DFT (PBEsol) gives InGaZnO4 (R3m) (+0.75% uniaxial strain along [1-100]) a volume of 11.7 Å³/atom.
HSEsol gives Si5C (P-6m2) (-3% uniaxial deformation along [1-100]) a volume of 16.1 Å³/atom.
GFN1-xTB (tight binding) gives Al4In4NAs7 (R3m) (pressure: 3 GPa) a volume of 21.5 Å³/atom.
PET-OMat-S (machine-learned potential) gives CdMg5S3Se3 (Pmm2) a volume of 19.9 Å³/atom.
r2SCAN+D3(BJ)-ATM predicts that SnCdPAs (I212121) (-1% (100) biaxial strain) has a volume of 26.3 Å³/atom.
PET-OMAD-S (machine-learned potential) predicts that In2MgBa (Fm-3m) has a volume of 28.5 Å³/atom.
DFT (PBEsol) predicts that ZrSi2C3 (Pmm2) has a volume of 12.2 Å³/atom.
vdW-DF3-opt2 predicts that Ba3Se (R-3m) has a volume of 50.6 Å³/atom.
DFT (r2SCAN) gives ScPd5Si (P4/mmm) a volume of 15.5 Å³/atom.
DFT (r2SCAN) gives NbO (Pm-3m) (pressure: 10 GPa) a volume of 12.1 Å³/atom. As measured, NbO (Pm-3m) at ambient pressure has a volume of 12.44 Å³/atom (diffraction).
DFT (r2SCAN) predicts that Tl2SnPbTe3 (Cm) has a volume of 36.1 Å³/atom.
vdW-DF3-opt1 gives MoSi5C6 (P3m1) a volume of 10.8 Å³/atom.
HISS predicts that CrNb5 (Cmmm) (pressure: 15 GPa) has a volume of 15.7 Å³/atom.
optB88-vdW gives CuPdCa (Imma) a volume of 18.2 Å³/atom.
MACE-MPA-0 (machine-learned potential) gives In2ZrHfSc4 (I4/mmm) a volume of 23.0 Å³/atom.
hybrid DFT (HSE06) gives SnLi2N2 (P-3m1) a volume of 9.9 Å³/atom.
r2SCAN+D3(BJ) predicts that In2BaO4 (Fd-3m) (pressure: 6 GPa) has a volume of 15.2 Å³/atom. Experimentally, In2BaO4 (P21/c) at ambient pressure has a volume of 14.68 Å³/atom (diffraction).
hybrid DFT (HSE06) gives MoZr3Hf2N6 (P-62m) a volume of 11.4 Å³/atom.
vdW-DF3-opt2 gives CuAuCa4 (I422) (+2% (001) biaxial strain) a volume of 28.7 Å³/atom.
DFT (r2SCAN) predicts that GaPS3Se (P1) has a volume of 23.9 Å³/atom.
DFT (PBEsol) gives hexagonal ZnS a volume of 19.2 Å³/atom. In the lab, it shows a volume of 19.81 Å³/atom (diffraction).
rigid-ion Morse (force field) gives Sr3Ti2ZrO9 (P-3m1) (-1.2% biaxial strain in the (0001) plane) a volume of 12.6 Å³/atom.
rVV10 predicts that Bi3S3O2 (I4/mmm) (-3% uniaxial deformation along [100]) has a volume of 21.4 Å³/atom. As measured, unstrained Bi3S3O2 (I4/mmm) has a volume of 20.31 Å³/atom (diffraction).
optB86b-vdW predicts that Sn2SSeTe2 (P3m1) has a volume of 27.4 Å³/atom.